{"formula": "intermetallic CoAgAl2 (110)", "sg": "Fm-3m", "case": "6.4 Å thick film", "xc": "EAM (force field)", "specific surface energy [J m-2]": 1.03}
{"formula": "SnHgS2", "sg": "P-1", "case": "(110) surface, 9.2 Å film", "xc": "r2SCAN-L", "remark": "doubtful: it includes the strain energy of another functional's geometry", "specific surface energy [J m-2]": 0.19}
{"formula": "barium lanthanum palladium phosphide (BaLaPd2P2)", "sg": "P-3m1", "case": "(11-20) slab, 6.3 Å thick film", "xc": "r2SCAN+SOC", "E_vac − EF [eV]": 3.38}
{"formula": "SnGeS3", "sg": "P21/c", "xc": "rev-vdW-DF2", "formation energy [eV per atom]": -0.50}
{"formula": "intermetallic Cr8Rh", "sg": "I4/mmm", "case": "N_i^{0}, Rh-rich case, periodic cell with 27 atoms", "xc": "MS-PBEl", "remark": "doubtful: it includes the strain energy of another functional's geometry", "E_f [eV]": 0.46}
{"formula": "Sr5Ga9", "sg": "R-3m", "case": "Y substituting for Sr (16-fold site), 1 in 10", "xc": "r2SCAN meta-GGA", "lattice parameter a [Å]": 5.748, "unit-cell parameter c [Å]": 34.38, "average distance from the impurity site to the 16 nearest atoms [Å]": 3.337, "ΔV_atom/V_atom [%]": -1.769}
{"formula": "lanthanum bismuth oxide (La2BiO2)", "sg": "I4/mmm", "case": "F_O, 1/10 substitution", "xc": "r2SCAN meta-GGA", "substitution energy E_sub [eV]": -0.55}
{"formula": "CdZn5Se6", "sg": "C222", "case": "Ga substituting for Zn (site 1 of 3), 1 in 10", "xc": "HSE06 hybrid DFT", "calculated largest energy gap near the Fermi level [eV]": 1.705, "calculated energy of the lowest unoccupied state relative to the highest occupied state [eV]": 0.000, "experiment": "undoped CdZn5Se6 (alloy, F-43m): band gap 2.43 eV (295 K, free-exciton photoluminescence)"}
{"formula": "InAsS4", "sg": "I-4", "case": "Ga_In, 1/5 substitution", "xc": "r2SCAN meta-GGA", "substitution energy E_sub [eV]": -0.16}
{"formula": "ordered Mg0.5Zn0.5Ge2O5", "sg": "C2", "xc": "DFT (PBEsol)", "remark": "doubtful", "hole conductivity effective mass (directional harmonic mean) [m0]": 2.646}
{"formula": "tungsten ruthenium germanide (WRuGe2)", "sg": "Fm-3m", "case": "(110) slab, 4.3 Å thick film", "xc": "PBEsol+DMFT", "largest local d moment surviving at long times in the paramagnet [μB]": 0.108, "instantaneous d-shell moment (maximum over sites) [μB]": 1.558, "mass enhancement m*/m": 1.080}
{"formula": "rubidium scandium telluride (RbScTe2)", "sg": "R-3m", "case": "(11-20) slab, 10.6 Å thick film", "xc": "DFT-LDA", "ionization energy [eV]": 4.27}